BLYP gives InGaAlAs$_{3}$ (P3m1, #156) an average volume per atom of 27.3 Å3/atom.

GW (G₀W₀@PBE) predicts that carbon dioxide (P3$_{2}$21, #154) has a calculated electronic band gap of 9.08 eV.

HSE gives lead metastannate (Pm-3m, #221) (on the lattice of PbTiO3) a calculated electronic band gap of 4.07 eV. Experiment gives unstrained PbSnO3 (Fd-3m) a band gap of 2.8 eV (powder, UV-vis diffuse reflectance).

r2SCAN+D4 predicts that Cs$_{2}$AuTlI$_{6}$ (P4/mmm, #123) (at 8 GPa) (remark: doubtful) has a density of states within about 0.2 eV of the Fermi energy of 0.164 states/eV per atom.

MS2 gives pre-perovskite PbTiO3 (I4/m) an average electron effective mass of 1.27 m_e.

PET-OMAD-S (machine-learned potential) gives ordered W$_{0.5}$Mo$_{0.5}$N (Pmm2, #25) a lowest zone-centre optic mode frequency (negative when imaginary) of 123.2 cm^-1.

PET-MAD-S 1.6 (machine-learned potential) predicts that Au$_{7}$In$_{3}$Sn$_{2}$Bi$_{3}$ (P3m1, #156) (-1.5% biaxial strain in the (0001) plane) has a strain energy of 0.845 meV/atom and a mean in-plane normal stress in the tension-positive convention of -0.403 GPa.

r²SCAN gives bismuth vanadium tetraoxide (Cmmm, #65) an average volume per atom of 12.8 Å3/atom. Experiment gives BiVO4 (Pbcn) a volume of 13.44 Å³/atom (diffraction).

MACE-MPA-0 (machine-learned potential) predicts that Hf$_{3}$Zr$_{2}$CN$_{4}$ (R3m, #160) has a VRH shear modulus G of 150.5 GPa, a polycrystalline Young's modulus (Hill) of 379.1 GPa, a second-order elastic constant C$_{11}$ of 459.0 GPa, a second-order elastic constant C$_{12}$ of 159.4 GPa, a second-order elastic constant C$_{13}$ of 174.7 GPa and a second-order elastic constant C$_{33}$ of 430.8 GPa.

GGA-PBE gives ditantalum pentoxide (Pmmn, #59) (-1.5% biaxial strain in the (010) plane, other dimensions held) a direction-averaged hole mass m$_{h}$ (harmonic mean) of 2.148 m_e, a strain energy of 10.21 meV/atom and a mean in-plane normal stress in the tension-positive convention of -8.072 GPa.

TPSS predicts that TaTiCSi (R3m, #160) has a calculated electronic band gap of 0.00 eV.

PET-MAD-S 1.6+D3(BJ) (machine-learned potential) gives YSc$_{3}$Al$_{4}$N$_{8}$ (R-3m, #166) a second-order elastic constant C$_{44}$ of 154.0 GPa, a Poisson's ratio (Voigt–Reuss–Hill average) of 0.198, a longitudinal wave velocity of the polycrystalline aggregate of 9.691 km/s, a polycrystalline transverse sound velocity of 5.946 km/s and a Θ$_{D}$ (elastic) of 905.2 K.